DFT results

| Compound | Space group | Case | Method | Remark | Result | measured |
|---|---|---|---|---|---|---|
| thorium monosilicide | Pnma | - | DFT (PBE) | - | cell length a 7.967 Å; unit-cell parameter b 4.136 Å; c-axis lattice parameter 5.897 Å | a = 7.88, b = 4.15, c = 5.89 Å (diffraction, on the paper's own axes) |
| CeNi2Al3 | P6/mmm | - | HSEsol | in its own antiferromagnetic order | magnetic moment 0.00 μB per atom | - |
| antifluorite Rb2O | Fm-3m | - | LAK | - | cell length a 6.764 Å | a = 6.742 Å (cubic) |
| half-Heusler titanium cobalt antimonide | - | - | revPBE | - | cell length a 5.924 Å | a = 5.872 Å (MgAgAs type (half-Heusler)) |
| chalcopyrite cadmium silicon arsenide | - | - | r2SCANh | - | cell length a 5.905 Å; c-axis lattice parameter 10.912 Å | a = 5.884, c = 10.882 Å (chalcopyrite, 298 K) |
| monteponite (cadmium oxide) | - | - | r2SCANh | - | high-frequency dielectric constant 5.30 | electronic permittivity = 5.3 (cubic) |
| HoPt3 | Pm-3m | - | r2SCAN+D4 | - | cell length a 4.064 Å | a = 4.058 Å (ordered Cu3Au type) |
| CoPt3 | Pm-3m | - | LAK | - | magnetic moment 0.88 μB per atom | saturation moment per atom = 0.61 μB |
| skutterudite iridium triantimonide | - | - | r2SCAN+rVV10 | - | speed of sound for longitudinal waves 4.72 km/s; transverse elastic wave velocity 2.75 km/s; Debye temperature θ_D 309 K | longitudinal speed of sound = 4675 m/s (skutterudite, 298 K, ultrasonic), transverse speed of sound = 2717 m/s (skutterudite, 298 K, ultrasonic), Debye temperature = 303 K (skutterudite) |
| rock-salt lead selenide | - | at the r2SCAN+rVV10 geometry | QSGW | - | calculated minimum direct band gap 1.00 eV | smallest direct gap = 0.29 eV (rocksalt, 300 K, direct) |
| KAg2SbS4 | I-42m | - | rVV10 | - | heat of formation -0.41 eV per atom | - |
| A7 antimony | - | - | r2SCAN+D3 | - | atomic volume 30.5 A^3/atom | volume = 29.99 Å³/atom (78 K, diffraction) |
| orthorhombic perovskite neodymium scandate | - | - | revTPSS | 4f levels left out | calculated minimum direct band gap 4.52 eV | NdScO3 (Pnma): optical gap = 5.52 eV (extrapolated as a direct edge, at an unstated temperature, by spectroscopic ellipsometry, on a film) |
| trirutile magnesium tantalate | - | - | r2SCAN0 | - | cell length a 4.696 Å; c-axis lattice parameter 9.156 Å | a = 4.719, c = 9.2 Å (trirutile) |
| xenotime ytterbium phosphate | - | - | DFT (PBEsol) | the same as without the splitting, since it is a metal in PBEsol | ω_max(Γ) with LO-TO splitting 1030 cm⁻¹ | - |
| β-sodium disulfide | - | based on the r2SCAN crystal structure | AFQMC | - | cohesion energy 3.08 eV per atom | - |
| fayalite (iron orthosilicate) | - | - | B3LYP | - | atomic volume 11.3 A^3/atom | volume = 10.97 Å³/atom (293 K, diffraction) |
| dolomite CaMg(CO3)2 | R-3 | - | optB86b-vdW | - | rigidity modulus μ of the isotropic aggregate 46.6 GPa; tensile modulus (isotropic) 120 GPa; isotropic Poisson ratio ν 0.290; C11 205 GPa; C12 69.3 GPa; C13 60.2 GPa | shear modulus = 45 GPa (dolomite, isotropic polycrystalline average), Young's modulus = 116.6 GPa (dolomite), Poisson's ratio = 0.295 (dolomite), C11 = 205 GPa (dolomite, 298 K), C12 = 71 GPa (dolomite), C13 = 57.4 GPa (ultrasonic) |
| CdIn2S4 | Fd-3m | - | PBE+D3 | - | atomic volume 23.1 A^3/atom | volume = 22.48 Å³/atom (diffraction) |
| c-Zr3N4 | I-43d | - | OFR2 | - | cell length a 6.735 Å | a = 6.74 Å (cubic (c-Zr3N4)) |
| BiO(IO3) | Pca21 | - | r2SCAN+rVV10 | - | calculated band gap 2.77 eV | optical gap = 3.13 eV (orthorhombic, powder, 298 K, indirect, UV-vis diffuse reflectance) |
| Ba3ThSe7 | Imm2 | on the r2SCAN+rVV10 structure | TASK | - | calculated band gap 1.64 eV | - |
| 1T-vanadium diselenide | - | - | r2SCAN+D4 | - | heat of formation -0.85 eV per atom | - |
| TaFe2 | P63/mmc | - | PET-OMat (a learned potential that was trained on PBE), at its own relaxed structure and not DFT's | - | heat of formation -0.21 eV per atom | formation enthalpy = -57.8 kJ/mol |